DFT results

According to SevenNet-l3i5 (machine-learned potential), wurtzite-stannite Cu2MgS4Si (biaxially strained by +0.5% in the (001) plane) has a V/N of 19 Å³/atom. In the lab, unstrained Cu2MgS4Si (Pmn21) shows a volume of 18.83 Å³/atom (293 K, diffraction).
At the hybrid DFT (HSE06) level, AgAuCl6 (No. 149) (at p = 1 GPa) shows a calculated minimum direct energy gap of 1.257 eV.
According to GLLB-SC, AgIn2LiSe4 (No. 82) ((100) in-plane biaxial strain of +2%, no out-of-plane cell relaxation) has a hole effective mass m_h* harmonically averaged over directions of 0.434 m0.
At the DFT-PBEsol level, Co4NiTa (No. 216) (at the lattice parameters of TaIrCo4) shows a density of electronic states g(E) within roughly 0.2 eV on either side of the Fermi level of 1.760 states/eV per atom, a spin polarization near E_F of -66.71 % and a maximum local spin moment of 1.094 μ_B.
At the PET-MAD-S 1.6 (machine-learned potential) level, Ga3Ir4Zn (No. 123) shows a ΔE_f of -0.4 eV atom⁻¹.
According to DFT (r2SCAN), Ar (No. 229) (at p = 2 GPa) (remark: doubtful) has a hole effective mass m_h* harmonically averaged over directions of 2.089 m0.
According to PET-OMat-S (machine-learned potential), Ca4Ir2N4NiPt (No. 69) has a B_0 of 109 GPa.
At the PET-OMat-S (machine-learned potential) level, CFe2Ge2LaY (No. 8) (+0.5% uniaxial strain parallel to [100]) shows a V/N of 17 Å³/atom.
According to MACE-MPA-0 (machine-learned potential), Ta8Ru3Cd (P4/mmm) has a G_Hill of 53.58 GPa, a Hill-averaged Young's modulus of 148.0 GPa, a C11 of 275.9 GPa, a C12 of 185.7 GPa, a C13 of 182.7 GPa and a C33 of 230.1 GPa.
At the DFT-PBEsol level, infinite-layer NiO2Pr shows a V/N of 12 Å³/atom.
At the DFT (LDA) level, InO (No. 92) shows a V/N of 21 Å³/atom.
At the AM05+SOC level, RuW (No. 221) shows a net magnetization of 0.2 μ_B/atom.
At the DFT (r2SCAN) level, Rb2TlAlCl6 (P4/mmm) shows a ΔE_f of -1.6 eV atom⁻¹.
At the rev-vdW-DF2 level, Ta2MnS2Se4 (P3m1) shows a density of electronic states g(E) within roughly 0.2 eV on either side of the Fermi level of 0.826 states/eV per atom, a spin polarization near E_F of -18.30 % and a maximum local spin moment of 2.578 μ_B.
According to MACE-MPA-0 (machine-learned potential), BiO6Pb2Sc (No. 225) (remark: without LO-TO splitting) has a highest phonon wavenumber at q = 0 (without LO–TO splitting) of 744 cm^-1.
According to DFT (r2SCAN), Fe7Mn (No. 225) has a spin polarization near E_F of -62.96 % and a maximum local spin moment of 3.567 μ_B.
According to MACE-MPA-0 (machine-learned potential), CdMg6Rh8Zn (No. 65) (remark: without LO-TO splitting) has a highest phonon wavenumber at q = 0 (without LO–TO splitting) of 290 cm^-1.
At the DFT (LDA) level, Au3B2Y (No. 191) shows a density of electronic states g(E) within roughly 0.2 eV on either side of the Fermi level of 0.544 states/eV per atom.
At the EAM (force field) level, FeNiPt6 (No. 139) shows a V/N of 14 Å³/atom.
According to PET-OMat-S (machine-learned potential), Ir3Si2Y (No. 191) has a B_0 of 204 GPa.
At the PET-OMat-S (machine-learned potential) level, Zr4PdNi (I422) shows a ΔE_f of -0.4 eV atom⁻¹.
According to r²SCAN+rVV10, MoNiO6Te (No. 18) (remark: not the ground state) has a ΔE_f of -1.6 eV atom⁻¹.
According to HSE06+D3, C8H12P4 (No. 2) has a calculated band gap of 3.2 eV.
At the WC level, BaBi2Zn2 (No. 139) (+1.5% uniaxial strain parallel to [110]) shows a density of electronic states g(E) within roughly 0.2 eV on either side of the Fermi level of 0.268 states/eV per atom.